AlOCl in Pmmn | PET-OMat-S+D3(BJ) (machine-learned potential) | volume 14.9 Å³/atom; vs lab value: volume 16.71 Å³/atom (diffraction)
PdPtPb₈ in C222 | DFT (PBEsol) | volume 26.9 Å³/atom
Hf4TeSe6S in P3m1 | rev-vdW-DF2 | volume 25.8 Å³/atom
CoAl in R3̄m | PET-OMat-S (machine-learned potential) | volume 11.6 Å³/atom
CuInO₂ in P3m1 | DFT (PBE) | volume 14.4 Å³/atom; vs lab value: CuInO2 (R-3m): volume 13.60 Å³/atom (diffraction)
RbHg₄As₃ in P4/mmm | DFT (PBE) | volume 27.6 Å³/atom
zinc blende GaN in F4̄3m | DFT (PBEsol) | volume 11.4 Å³/atom; vs lab value: GaN (P63mc): volume 11.52 Å³/atom (diffraction)
Sr₂ScVO₆ in I4/m | DFT (PBEsol) | volume 12.1 Å³/atom
HfZrSe4 in R-3m | DFT (PBEsol) | volume 21.0 Å³/atom
NiAl2 in Immm | DFT (PBE) | volume 13.5 Å³/atom
Sr2TiSnO6 in Fm-3m | PBE+U | volume 13.2 Å³/atom
CsRbMnHgF₆ in F4̄3m | DFT (PBE) | volume 21.7 Å³/atom